r2SCAN predicts that Se (selenium) (space group C2/m, no. 12) (1.5 GPa) has a mean atomic volume of 22.3 Å³/atom. Experiment gives Se (P21/c) at ambient pressure a volume of 28.47 Å³/atom (173 K, diffraction).
PBEsol predicts that alpha-chromia (+1% biaxial strain parallel to (11-20)) has a strain component in the direction normal to (11-20) of -1.061 %.
MACE-MPA-0 (machine-learned potential) predicts that AgCuO<sub>8</sub>Sr<sub>4</sub> (space group C2/m, no. 12) (remark: without LO-TO splitting) has a highest optical phonon frequency at Γ of 592 cm-1.
PBEsol predicts that alpha-NaMnO2 (space group C2/m) has a mass per unit volume of 4.257 g/cm³, an average nearest-neighbour interatomic distance of 2.022 angstrom, a lattice constant a of 5.690 angstrom, a length of lattice vector b of 2.842 angstrom, a unit-cell edge length c of 5.781 angstrom and a conventional unit cell angle β of 113.5 deg. Experimentally, it has a = 5.663, b = 2.86, c = 5.804 Å (X-ray powder diffraction, on the paper's own axes). Experimentally, NaMnO2 (β, Pmmn) has a density of 4.2 g/cm³.
PBE predicts that B2NP (space group P3m1) (+2% biaxial strain in the (11-20) plane, other dimensions held) has a calculated E<sub>g</sub> (direct) of 0.633 eV.
PBEsol predicts that TaW (space group Cmmm, no. 65) (-1.5% strain applied along the [100] axis) (remark: without LO-TO splitting) has a highest optical phonon frequency at Γ of 203 cm-1.
PBEsol gives Ge3Si3N8 (space group Pm) (-1% biaxial strain in the (001) plane) a m<sub>h</sub>* (harmonic average over directions) of 1.222 m₀, an energy relative to the unstrained structure of 2.726 meV atom⁻¹ and a mean in-plane stress σ<sub>∥</sub> (positive = tensile) of -3.822 GPa.
MACE-MPA-0 (machine-learned potential) gives AsFe<sub>2</sub>O<sub>6</sub>Sb (space group R3m, no. 160) (remark: not the ground state) a wavenumber of the lowest-lying optical phonon at the Brillouin zone centre (negative if imaginary) of 38.60 cm-1.